compound	space group	observed	method	result
Sn2P2Se6	P2_1/c, No. 14	a = 6.808, b = 7.682, c = 11.667 Å (single crystal, 293 K, single-crystal X-ray diffraction, on the paper's own axes)	r2SCAN+D4	a 6.887 angstrom; unit-cell edge length b 7.743 angstrom; cell length c 11.995 angstrom; beta 124.33 °
tetragonal KBH4	-	a = 4.684, c = 6.571 Å (diffraction)	AM05	a 4.733 angstrom; cell length c 6.654 angstrom
PrH2	Fm-3m, No. 225	a = 5.515 Å	MS2	a 5.515 angstrom
RbSc(SeO3)2	P63mc	a = 5.593, c = 12.233 Å (298 K, diffraction)	r2SCANh	a 5.605 angstrom; cell length c 12.269 angstrom